{"formula": "trirutile-type magnesium tantalate", "case": "+1.2% uniaxial strain parallel to [001]", "xc": "PBEsol", "theoretical E_gap [eV]": 2.87, "lab value": "MgTa2O6 (P42/mnm): optical gap = 4.28 eV (at an unstated temperature, from the absorption edge in transmission, on a single crystal)"}
{"formula": "Ag5Zn8", "sg": "I-43m", "xc": "PBE", "theoretical E_gap [eV]": 0.00, "lab value": "band gap = 0 eV (metallic, no gap)"}